Simulation summary

Compound & Symmetry & experiment & Functional & Result \\
\hline
C10H10Cl2N2O4 & No. 14 & - & r²SCAN+rVV10 & theoretical E_g^dir 3.51 eV \\
Mo(S2O5)(SO4) & Cc & - & HSE06 & theoretical E_g^dir 2.18 eV \\
Gd3Fe4AmO12 & No. 6 & - & r²SCAN+U & theoretical E_g^dir 0.72 eV; theoretical energy gap including spin-orbit interaction 0.50 eV \\
Sr2CdTcO6 & No. 2 & - & HSE06 & theoretical E_g^dir 1.25 eV \\
Li2PbNpSe4 & P2/m & - & HSE06 & theoretical E_g^dir 1.21 eV \\
Ba2Sc2O5 & No. 55 & - & GW (G0W0 from r²SCAN) & theoretical E_g^dir 4.72 eV; renormalisation factor Z at the valence-band maximum 0.75; Z_CBM 0.82; theoretical energy gap including spin-orbit interaction 4.59 eV; theoretical min. direct gap (incl. SOC) 4.72 eV \\
KFePO4 & No. 14 & - & HSE06 & theoretical E_g^dir 3.75 eV \\
Ba2CuPtO6 & No. 164 & - & HSE06 & theoretical E_g^dir 0.42 eV \\
FrAgCl2 & No. 63 & - & HSE06 & theoretical E_g^dir 4.02 eV; theoretical energy gap including spin-orbit interaction 3.66 eV; theoretical min. direct gap (incl. SOC) 3.96 eV \\
KSrI2Br & No. 63 & - & HSE06 & theoretical E_g^dir 4.91 eV; theoretical energy gap including spin-orbit interaction 4.55 eV; theoretical min. direct gap (incl. SOC) 4.68 eV \\
Ti2Rh2SbAs & No. 6 & - & HSE06 & theoretical E_g^dir 1.52 eV; theoretical energy gap including spin-orbit interaction 1.46 eV; theoretical min. direct gap (incl. SOC) 1.48 eV \\
FeSi4P4 & No. 1 & smallest direct gap = 1.29 eV (powder, diffuse reflectance), band gap = 1.18 eV (powder, diffuse reflectance) & HSE06 & theoretical E_g^dir 2.10 eV; theoretical energy gap including spin-orbit interaction 1.85 eV \\
Ca2MgWO6 & I4/m & - & HSE06 & theoretical E_g^dir 4.71 eV; theoretical energy gap including spin-orbit interaction 4.68 eV; theoretical min. direct gap (incl. SOC) 4.69 eV \\
CsMoCl6 & No. 160 & - & r²SCAN+U+rVV10 & theoretical E_g^dir 1.11 eV \\
yttrium zirconate (Y2Zr2O7) & No. 227 & - & GW (G0W0 from r²SCAN) & theoretical E_g^dir 4.98 eV; renormalisation factor Z at the valence-band maximum 0.77; Z_CBM 0.82; theoretical energy gap including spin-orbit interaction 4.94 eV; theoretical min. direct gap (incl. SOC) 4.96 eV \\
Cd2Zn2Te3Se & No. 5 & - & HSE06 & theoretical E_g^dir 1.76 eV; theoretical energy gap including spin-orbit interaction 1.52 eV; theoretical min. direct gap (incl. SOC) 1.52 eV \\
K3Sr2US6 & No. 12 & - & HSE06 & theoretical E_g^dir 2.90 eV \\
Mg2As2O5 & No. 2 & - & HSE06 & theoretical E_g^dir 4.33 eV; theoretical energy gap including spin-orbit interaction 4.20 eV \\
beta-CeZnPO & - & - & HSE06 & theoretical E_g^dir 2.09 eV \\
SbICl6 & No. 2 & - & HSE06 & theoretical E_g^dir 2.27 eV; theoretical energy gap including spin-orbit interaction 2.05 eV; theoretical min. direct gap (incl. SOC) 2.14 eV \\
Rb4MgCdSn2 & No. 12 & - & HSE06 & theoretical E_g^dir 0.79 eV; theoretical energy gap including spin-orbit interaction 0.54 eV; theoretical min. direct gap (incl. SOC) 0.80 eV \\
Sr2SnGeSe4 & No. 10 & - & HSE06 & theoretical E_g^dir 1.56 eV; theoretical energy gap including spin-orbit interaction 1.52 eV; theoretical min. direct gap (incl. SOC) 1.52 eV \\
AgMg2AlSe4 & I-42m & - & GW (G0W0 from r²SCAN) & theoretical E_g^dir 3.51 eV; renormalisation factor Z at the valence-band maximum 0.78; Z_CBM 0.82; theoretical energy gap including spin-orbit interaction 3.43 eV; theoretical min. direct gap (incl. SOC) 3.46 eV \\
C8H16Br2CuN8O2 & P21/c & - & r²SCAN+rVV10 & theoretical E_g^dir 1.68 eV \\
CaAlSiH & No. 156 & - & HSE06 & theoretical E_g^dir 1.69 eV; theoretical energy gap including spin-orbit interaction 0.89 eV \\
Rb2ThS3 & No. 12 & - & HSE06 & theoretical E_g^dir 3.97 eV; theoretical energy gap including spin-orbit interaction 3.81 eV; theoretical min. direct gap (incl. SOC) 3.93 eV \\
AgGaP2O7 & No. 14 & - & r2SCAN & theoretical E_g^dir 3.53 eV \\
KGd(CO3)2 & C2/c & - & HSE06 & theoretical E_g^dir 6.15 eV \\
C16H18Cl2N4 & P-1 & - & HSE06 & theoretical E_g^dir 4.36 eV; theoretical energy gap including spin-orbit interaction 4.20 eV \\
AgCuCr2O4 & No. 187 & - & HSE06 & theoretical E_g^dir 2.81 eV \\
ScNpS3 & Cmcm & - & HSE06 & theoretical E_g^dir 0.92 eV \\
BaMgSbF7 & No. 14 & - & HSE06 & theoretical E_g^dir 6.23 eV; theoretical energy gap including spin-orbit interaction 6.11 eV; theoretical min. direct gap (incl. SOC) 6.17 eV \\